Calculated properties

## PtS (space group P42/mmc), -0.5% uniaxial strain along [001]
PBEsol results
C33: 329.9 GPa
C44: 26.68 GPa
strain energy Es: 0.260 meV atom⁻¹
uniaxial stress (+ tensile, − compressive): -0.907 GPa
Hill-averaged Poisson ratio: 0.398
vL (polycrystal): 4.357 km s⁻¹

## ordered In0.5Ga0.5N (space group P3m1), -3% biaxial strain in the (0001) plane
PBEsol results
C33: 369.6 GPa
C44: 53.96 GPa
strain energy Es: 25.28 meV atom⁻¹
mean in-plane stress (negative in compression): -10.04 GPa
Hill-averaged Poisson ratio: 0.327
vL (polycrystal): 6.364 km s⁻¹

## ordered Sc0.5In0.5N (space group P-4m2), +1% biaxial strain in the (001) plane
PBEsol results
C33: 151.8 GPa
C44: 62.29 GPa
strain energy Es: 1.046 meV atom⁻¹
mean in-plane stress (negative in compression): 1.207 GPa
Hill-averaged Poisson ratio: 0.354
vL (polycrystal): 6.112 km s⁻¹

## TiMoN (space group I41md)
PBEsol results
C33: 182.1 GPa
C44: 91.86 GPa
Hill-averaged Poisson ratio: 0.299
vL (polycrystal): 6.619 km s⁻¹
polycrystalline shear wave velocity: 3.542 km s⁻¹
Debye temperature from elastic constants: 517.0 K

## GeSi3 (space group P3m1)
PBEsol results
C33: 200.7 GPa
C44: 46.10 GPa
Hill-averaged Poisson ratio: 0.226
Vickers hardness (empirical model): 8.849 GPa
vL (polycrystal): 7.239 km s⁻¹
polycrystalline shear wave velocity: 4.305 km s⁻¹

## Zr2RuC (space group P63/mmc)
r²SCAN results
C33: 336.7 GPa
C44: 59.80 GPa
Hill-averaged Poisson ratio: 0.308
vL (polycrystal): 6.083 km s⁻¹
polycrystalline shear wave velocity: 3.205 km s⁻¹
Debye temperature from elastic constants: 426.9 K

## Al3N2P (space group P3m1)
PBEsol results
C33: 306.2 GPa
C44: 47.05 GPa
Drude ħω_p (rms average over x, y and z): 3.011 eV
ab-plane unscreened plasma frequency: 3.236 eV
bare c-axis plasma frequency ωp,c: 2.501 eV
orientation-averaged ρλ product: 32.23 10⁻¹⁶ Ω m²

## 2H-SnS2, -1% biaxial strain in the (0001) plane
PBE+D3(BJ) results
C33: 31.08 GPa
C44: 10.41 GPa
strain energy Es: 2.209 meV atom⁻¹
mean in-plane stress (negative in compression): -1.549 GPa
Hill-averaged Poisson ratio: 0.242
measured: unstrained SnS2 (2H (also labelled 1T), trigonal berndtite, P-3m1): C33 39 GPa (single crystal, 295 K, rho*v_L^2 from time-domain Brillouin scattering velocity)

## SrGaSiH (space group P3m1), +1% biaxial strain in the (0001) plane
PBEsol results
C33: 63.06 GPa
C44: 44.05 GPa
strain energy Es: 1.873 meV atom⁻¹
mean in-plane stress (negative in compression): 1.755 GPa
Hill-averaged Poisson ratio: 0.168
vL (polycrystal): 5.112 km s⁻¹

## alpha-Sc
PBEsol results
C33: 106.3 GPa
C44: 32.15 GPa
Hill-averaged Poisson ratio: 0.252
vL (polycrystal): 5.718 km s⁻¹
polycrystalline shear wave velocity: 3.292 km s⁻¹
Debye temperature from elastic constants: 379.2 K
measured: C33 105.1 GPa (α, close-packed hexagonal, single crystal, 300 K), C44 27.2 GPa (α, close-packed hexagonal, single crystal, 300 K), Poisson's ratio 0.269, longitudinal speed of sound 5.57 km/s (polycrystal, transducer transit time), transverse speed of sound 3.07 km/s, Debye temperature 360 K (hcp)

## SrCd2As2 (space group P-3m1)
PBEsol results
C33: 84.26 GPa
C44: 26.02 GPa
Hill-averaged Poisson ratio: 0.259
vL (polycrystal): 3.920 km s⁻¹
polycrystalline shear wave velocity: 2.235 km s⁻¹
Debye temperature from elastic constants: 252.5 K

## Nb4Al2CN (space group P-3m1)
PBEsol results
C33: 301.5 GPa
C44: 144.3 GPa
Hill-averaged Poisson ratio: 0.263
vL (polycrystal): 6.919 km s⁻¹
polycrystalline shear wave velocity: 3.925 km s⁻¹
Debye temperature from elastic constants: 538.2 K